At the DFT (PBE) level, a 2D slab of germanium selenide (GeSe) (remark: without LO-TO splitting) shows a highest-frequency Γ mode without LO–TO splitting of 232 cm^-1.
According to PBEsol+D3(BJ), InGa3Sb4 [P3m1] (-1.5% biaxial strain in the (0001) plane) has a volume of 28 Å³ per atom.
At the PBE+U level, CaFe2B2O6 [I4/mcm] shows a formation energy of -2.4 eV per atom.
At the DFT (PBEsol) level, cadmoindite (cadmium indium sulfide) shows a Voigt–Reuss–Hill shear modulus of 23.33 GPa, a VRH Young's modulus of 63.21 GPa, a c11 of 88.49 GPa, a c12 of 64.49 GPa and a c44 of 36.33 GPa. Measurements on it find a C11 of 121.5 GPa (spinel, 300 K, Brillouin scattering), a C12 of 24.6 GPa (spinel, 300 K, Brillouin scattering) and a C44 of 25.7 GPa (spinel, 300 K, Brillouin scattering).
According to DFT-LDA, TaCo [Pm-3m] has a magnetic moment per atom of 0.0 μB/atom.
At the DFT (PBEsol) level, wurtzite gallium arsenide [P63mc] shows a computed band gap E_g of 0.4 eV. As measured, GaAs (phase not stated) has a band gap of 1.42 eV (crystalline material).
At the hybrid DFT (HSE06) level, LuPb2NbO6 [P4/mmm] shows a computed band gap E_g of 2.2 eV.
According to DFT (PBE), CsLuSeTe [Pmm2] has an electron effective mass of 0.41 m_e.
At the PET-OMat-S (machine-learned potential) level, GaAl2 [P-3m1] (+2.4% biaxial strain in the (0001) plane, other dimensions held) (remark: without LO-TO splitting) shows a highest-frequency Γ mode without LO–TO splitting of 253 cm^-1.
According to DFT (PBEsol), Ni20B6Sn3 [Fm-3m] has a volume of 10 Å³ per atom. In the lab, Ni20B6Sn3 (Fm-3m) shows a volume of 10.26 Å³/atom (diffraction).
According to GLLB-SC, Zn3S2Se [P3m1] has a computed band gap E_g of 2.6 eV.
According to DFT (PBEsol), AgNiPdSn [P3m1] has an a-axis length of 3.022 angstrom, a unit cell dimension c of 8.293 angstrom, a ρ of 9.919 g/cm^3 and a mean nearest-neighbor separation of 2.610 angstrom.
At the MS2 level, Ag3Ge [Pm-3m] shows an average DOS within approximately ±0.2 eV of the Fermi level of 0.329 states/eV per atom and a mean Fermi velocity ⟨v_F⟩ of 10.29 10⁵ m/s.
According to DFT (PBE), a 2D slab of Bi4SSe5 (remark: doubtful) has a hole effective mass (harmonic mean over directions) of 1.447 m_e.
At the DFT (PBE) level, SbNb2AsO10 [Pm] (on the lattice of SbNb2VO10) (remark: doubtful) shows an average DOS within approximately ±0.4 eV of the Fermi level of 0.112 states/eV per atom.
At the MS2 level, Sc2LaAlO6 [R3] (remark: doubtful) shows a hole effective mass (harmonic mean over directions) of 2.044 m_e.